At the PBE level, hexagonal Ni₂Au₂CdGe [#187] shows a volume of 15.6 Å³ per atom. At the PBE level, hexagonal GaP shows a volume of 20.8 Å³ per atom. Experiment gives GaP (F-43m) a volume of 20.24 Å³/atom (diffraction). At the PBEsol level, NdYLu2O6 [R32] shows a volume of 13.7 Å³ per atom. According to PBEsol, Sr3ZnHF7 [Amm2] has a volume of 14.8 Å³ per atom. At the CHGNet 0.3.0 (machine-learned potential) level, orthorhombic W₃O₈ [#65] shows a volume of 12.2 Å³ per atom. According to MACE-MPA-0 (machine-learned potential), tetragonal CaPbZr₂O₆ [#121] has a volume of 14.1 Å³ per atom. At the PBE level, tetragonal SiO₂ [#82] shows a volume of 16.6 Å³ per atom. In experiments on SiO2 (P3221), the volume is 12.56 Å³/atom (298 K, diffraction). According to EAM (force field), tetragonal TiMo₃Co₈ [#115] has a volume of 13.1 Å³ per atom. At the PET-MAD-S 1.6 (machine-learned potential) level, tetragonal BaSn₂PAs [#99] shows a volume of 35.0 Å³ per atom. According to MACE-MPA-0 (machine-learned potential), rhombohedral Hg₂PF [#160] (at 6 GPa) has a volume of 17.8 Å³ per atom. According to PBE, gamma′-Fe₄C [#221] (+2.4% uniaxial strain along [110]) has a volume of 10.7 Å³ per atom. At the r2SCAN level, L12 TiPt₃ [#221] (-1.2% biaxial strain in the (001) plane) shows a volume of 14.9 Å³ per atom. Measurements on unstrained TiPt3 (Pm-3m) find a volume of 14.80 Å³/atom (diffraction).